Calculations on Ca8WMo15O32 (C2) with r²SCAN+U yield a magnetic moment of 0.0 μ_B/atom.
With HSE06, we obtain for AsN9 (P21/c) a computed minimum direct energy gap of 4.40 eV and a computed band gap in the presence of spin-orbit coupling of 4.32 eV.
Calculations on Sc2Zr3N4 (P-3m1) with PBEsol yield an E_form of -1.8 eV/atom.
Calculations on Ga(SH)S (Pca21) with HSE06 yield a computed minimum direct energy gap of 3.50 eV.
With a hybrid's calculation of manganese's light (HSE06 ΔSCF on r²SCAN+U's structure, scaled to measurement), we obtain for MgSO4 (Cmcm) a photon energy of Mn(II) emission of 1.987 eV.
With PBEsol, we obtain for a Ta4ZnB(102) slab (P4/mcc) a surface energy per unit area of 3.0 J/m^2.
Calculations on In12OsV3O28 (Imm2) with r2SCAN yield an incompressibility of 165 GPa.
With PBEsol, we obtain for Ir2AsO6 (C2/m) an E_form of -0.8 eV/atom.
Calculations on a Sc3TiO(211) slab (Pm-3m) with r²SCAN+rVV10 yield a surface energy per unit area of 1.8 J/m^2.
Calculations on CaPtGa4 (Cmcm) with r²SCAN+rVV10 yield a density of 7.82 g/cm³, a formation energy ΔEcp relative to the most competing phases of 41 meV per atom, a cohesive energy of the solid of 4.03 eV/atom and a N(EF) of 0.27 per eV per atom.
Calculations on In2ThSe3 (P21/m) with r²SCAN+rVV10 yield an E_form of -1.1 eV/atom.
Calculations on Ta4W2Mo3 (I4/mmm) with r2SCAN yield a G-modulus of 91 GPa and an E-modulus of 244 GPa.